First-principles data

r2SCAN+D3(BJ)-ATM gives BaLaHf₂O₅ (#123) a cell volume per atom of 15.0 Å³/atom.

PET-OMat-S (machine-learned potential) gives La₂AsTe (#166) (+0.5% isotropic strain within the (11-20) plane) (remark: without LO-TO splitting) a highest optical phonon frequency at Γ of 166 cm-1.

GGA-PBEsol gives Sc₂InAl₂N₅ (#107) a C13 of 135.6 GPa, a C33 of 344.5 GPa, a C44 of 170.6 GPa, a Poisson's ratio (Voigt–Reuss–Hill average) of 0.215, a vL (polycrystal) of 8.805 km s⁻¹ and a transverse sound velocity vt of the polycrystalline aggregate of 5.305 km s⁻¹.

r2SCAN+D3(BJ) gives gallium(II) selenide (#225) an electronic DOS in a window of about ±0.2 eV centered on the Fermi energy of 0.397 states/eV per atom, a mean carrier speed at the Fermi energy of 10.04 10⁵ m/s and an energy per atom referenced to the R-3m structure of 267.1 meV per atom.

GGA-PBEsol predicts that ScTi₂Si₂ (#127) has an electronic DOS in a window of about ±0.2 eV centered on the Fermi energy of 1.036 states/eV per atom, a G_Hill of 93.28 GPa, a VRH Young's modulus of 225.8 GPa, a C11 of 282.3 GPa, a C12 of 53.18 GPa and a C13 of 84.71 GPa.

SevenNet-l3i5 (machine-learned potential) gives LiAgF₂ (#166) a cell volume per atom of 12.7 Å³/atom.

GGA-PBEsol gives CaPtGa₆ (#123) a cell volume per atom of 18.6 Å³/atom.

PET-OMat-S (machine-learned potential) gives AgCuAl₂ (#119) a C44 of 7.59 GPa, a Poisson's ratio (Voigt–Reuss–Hill average) of 0.424, a vL (polycrystal) of 4.172 km s⁻¹, a transverse sound velocity vt of the polycrystalline aggregate of 1.512 km s⁻¹ and a Debye temperature (elastic) of 206.3 K.

r²SCAN gives diboron trisulfide (#36) a static εr of 7.9.

PET-OMat-S (machine-learned potential) gives CoPd5 (P-62m) (+0.75% biaxial strain in the (10-10) plane) an E_strain of 1.136 meV per atom and a mean in-plane stress (negative in compression) of 1.681 GPa.

SCAN gives SrCaIr4Ge4 (Cmmm) (+1.5% biaxial strain in the (001) plane, other dimensions held) an electronic DOS in a window of about ±0.2 eV centered on the Fermi energy of 0.246 states/eV per atom, an E_strain of 6.954 meV per atom and a mean in-plane stress (negative in compression) of 4.009 GPa.

BEEF-vdW predicts that NaSr₂InI₂Br₄ (#1) (under 0.5 GPa pressure) has a cell volume per atom of 40.4 Å³/atom.

WC gives SrTiPt₂Al (#119) an electronic DOS in a window of about ±0.2 eV centered on the Fermi energy of 1.062 states/eV per atom.

GGA-PBEsol predicts that AgAuIn₄ (#123) has a formation energy per atom of -0.14 eV per atom.

r2SCAN+rVV10 predicts that Sn2F3Br (Cmcm) has a formation energy per atom of -2.10 eV per atom.

r²SCAN predicts that TaNbV4 (F-43m) has an electronic DOS in a window of about ±0.2 eV centered on the Fermi energy of 1.580 states/eV per atom.

HSE06 gives InGa₂AsNSb (#1) a calculated VBM–CBM gap of 0.00 eV.

HSEsol predicts that Cu₂As (#71) has an electronic DOS in a window of about ±0.2 eV centered on the Fermi energy of 0.228 states/eV per atom and a mean carrier speed at the Fermi energy of 9.505 10⁵ m/s.

HSE06 predicts that Ag₂ZnPbS₄ (#82) (-1.5% isotropic strain within the (001) plane) has a calculated VBM–CBM gap of 0.81 eV.

r2SCAN+D3(BJ) predicts that In₃AlS₆ (#8) (remark: without LO-TO splitting) has a highest optical phonon frequency at Γ of 545 cm-1.

GGA-PBEsol predicts that TiRhAl₅ (#123) has a cell volume per atom of 15.9 Å³/atom.

GGA-PBEsol gives Zr₂PdAu (#225) an electronic DOS in a window of about ±0.2 eV centered on the Fermi energy of 1.138 states/eV per atom, a mean carrier speed at the Fermi energy of 4.073 10⁵ m/s, a C11 of 145.3 GPa, a C12 of 155.4 GPa and a C44 of 32.81 GPa.

GGA-PBEsol predicts that Rb₂K₂Ag₂AsP (#6) has a bulk modulus of 22 GPa.

vdW-DF-cx gives NbNi₆Al (#187) (remark: doubtful: it includes the strain energy of another functional's geometry) a formation energy per atom of -0.36 eV per atom.

In the lab, unstrained SiC (R3m) shows a volume of 10.33 Å³/atom (diffraction). rev-vdW-DF2 predicts that SiC (Cmmm) (+1.6% biaxial strain in the (001) plane) has a cell volume per atom of 15.0 Å³/atom.

HSEsol predicts that Sr₂NbO₄ (#139) (uniaxially strained by -1% along [110]) has a cell volume per atom of 14.1 Å³/atom.

vdW-DF-cx gives Ba₄Zr₃PbO₁₂ (#229) a calculated direct gap Eg,dir of 2.341 eV.

SevenNet-0 (machine-learned potential) gives CuPd₅As (#123) (remark: without LO-TO splitting) a highest optical phonon frequency at Γ of 207 cm-1.

PET-MAD-S 1.6 (machine-learned potential) gives SrMgAg₂AlIn (#12) a bulk modulus of 49 GPa.

r²SCAN predicts that Ti₂Al (#63) has a cell volume per atom of 16.5 Å³/atom.

r²SCAN predicts that Mg₂RuCd (#44) (at the lattice parameters of Mg₂RuIn) has a ⟨dNN⟩ of 2.775 angstrom and a mean distance between the cadmium site and the 14 closest atoms of 3.031 angstrom.

rVV10 predicts that HfZrPtS6 (P3m1) has a bulk modulus of 44 GPa.